DFT results

DFT (PBEsol) predicts that Th2Co2In (P4/mbm) has a magnetic moment of 0.00 μB per atom.

RPBE gives the (112) surface of Pd4Au3In (P4/mmm) an adsorption energy of O by RPBE of 1.80 eV, an adsorption energy of OH by RPBE of 0.80 eV and an adsorption energy of O less that of OH by RPBE of 1.00 eV.

r2SCAN+U predicts that WTeO6 (R-3) has a mass that the first step gives off as O2 of 2.0 %.

DFT (r2SCAN) gives HgAgPd4Y (Cmmm) a bulk modulus of 129 GPa.

r2SCAN+U predicts that a neutral oxygen vacancy (V(O)) in Ru2Ag2O7 (Fd-3m) has a change of the net moment by a vacancy of 2.62 μB.

DFT (r2SCAN) gives the (101) facet of SnMgAgKO4 (P21/c) a surface energy of 0.69 J/m².

r2SCAN+rVV10 gives Li4Rh4Pd8Ge3Si3 (C2/m) a density of 8.93 g/cm³, an energy above competing phases of 39 meV/atom, a cohesive energy of 4.83 eV/atom and a states at Fermi level of 0.30 per eV per atom.

r2SCAN+rVV10 gives Sr3Mg2RuO3 (P4/nmm) a shear modulus of 53 GPa and a Young's modulus of 133 GPa.

DFT (r2SCAN) predicts that Cr8Se13 (C2/m) has a bulk modulus of 45 GPa.

DFT (r2SCAN) predicts that Ni2Co2Ge (R-3m) has a density of 9.04 g/cm³, an energy above competing phases of 103 meV/atom, a cohesive energy of 4.58 eV/atom and a states at Fermi level of 0.59 per eV per atom.

RPBE gives the (01-11) facet of AlGa2Pt2 (P-3m1) (slab: large) an adsorption energy of O by RPBE of 0.62 eV, an adsorption energy of CO by RPBE of -0.65 eV and an adsorption energy of O less that of CO by RPBE of 1.26 eV.

DFT (r2SCAN) gives KSc30Se45 (C2/m) a density of 4.04 g/cm³, an energy above competing phases of 36 meV/atom, a cohesive energy of 5.03 eV/atom and a states at Fermi level of 0.18 per eV per atom.

hybrid DFT (HSE06) gives CdCuGeO4 (Pnma) a volume of 12.9 Å³ per atom.

hybrid DFT (HSE06) gives Tl2Ca2O5 (Cmc21) a computed band gap of 2.18 eV.

r2SCANh predicts that NbTa11GaBi3O36 (P1) has a formation energy of -2.75 eV per atom.

DFT (r2SCAN) predicts that FePt2Cd (P4/mmm) has a formation energy of -0.38 eV per atom.

DFT (r2SCAN) gives Ag5Cu (P4/nmm) a formation energy of 0.03 eV per atom.

r2SCAN+rVV10 predicts that BaAlON (Cmce) has a magnetic moment of 0.00 μB per atom.

DFT (r2SCAN) gives the (110) facet of Rh2Tl2O7 (Fd-3m) a surface energy of 1.37 J/m².

DFT (r2SCAN) predicts that Nd2SrO4 (Pnma) (remark: 4f moments left out) has a magnetic moment of 0.00 μB per atom.

r2SCAN+D4 predicts that Hf4CuGe4Se12 (R3m) has a shear modulus of 24 GPa and a Young's modulus of 58 GPa.

DFT (r2SCAN) gives the (110) facet of GaAsO4 (gallium(III) arsenate) (P-421m) a surface energy of 0.89 J/m².

r2SCAN+rVV10 predicts that SrMnSi (P4/nmm) has a formation energy of -0.13 eV per atom.

r2SCAN+rVV10 predicts that Al4Tl8Si2Te3Se11 (P1) has a formation energy of -0.67 eV per atom.

r2SCAN+U gives CrNiY2O6 (P21/c) a density of 5.85 g/cm³ and an energy above competing phases of 1 meV/atom.

r2SCAN+rVV10 gives BiTaO4 (bismuth orthotantalate) (P-1) a volume of 13.4 Å³ per atom. Experimentally, BiTaO4 (Pnna) has a volume of 13.72 Å³/atom (diffraction).

r2SCAN+rVV10 gives PoS (Cccm) a formation energy of 0.01 eV per atom.

HSEsol gives Rb8WMo8Sb6TeO48 (C2) a computed band gap of 1.39 eV.

hybrid DFT (HSE06) gives CsNaTl6Sr12O16 (P3m1) a computed band gap of 2.81 eV.

DFT (r2SCAN) predicts that the (130) facet of BiSn2Pt3Zr2Lu (Imm2) has a surface energy of 1.62 J/m².

DFT (r2SCAN) gives MgBa2TeO6 (R-3m) a bulk modulus of 112 GPa.

DFT (PBEsol) gives CaYNi2Ga2 (P4mm) a shear modulus of 32 GPa and a Young's modulus of 84 GPa.